Computed values

Within BLYP, tetragonal CdP2 is found to have an a-axis length of 5.481 angstrom and a c lattice constant of 20.316 angstrom. Experiment gives it a = 5.283, c = 19.808 Å (diffraction).